RPBE gives NbRu2Al (No. 225) a formation enthalpy of -0.7 eV atom⁻¹.
SCAN predicts that Pt3Cd3In2 (Pmm2) has an average DOS within approximately ±0.2 eV of the Fermi level of 0.323 states/eV per atom.
DFT (LDA) predicts that rutile-type ZrO2 has a volume of 12 Å³/atom. Experimentally, ZrO2 (P21/c) has a volume of 11.72 Å³/atom (diffraction).
PBE+U gives GdCo9Ge4 (I4/mcm) a magnetization M of 0.0 Bohr magnetons per atom.
GW (G0W0@PBE) predicts that B1 LiF has a calculated bandgap of 13.5 eV. As measured, LiF (Fm-3m) has a band gap of 13.6 eV (direct, at zone centre).
DFT-PBEsol gives TaSiCSn (No. 25) (under biaxial strain of -1.6% in the (001) plane) (remark: doubtful) an E_strain of 6.213 meV/atom.
DFT-PBEsol predicts that Ga3PSb2 (No. 44) (remark: without LO-TO splitting) has a highest optical phonon frequency at Γ of 346 1/cm.
DFT (LDA) gives HfCo2 (No. 227) (pressure: 12 GPa) a volume of 12 Å³/atom. Experimentally, HfCo2 (Fd-3m) at ambient pressure has a volume of 13.68 Å³/atom (diffraction).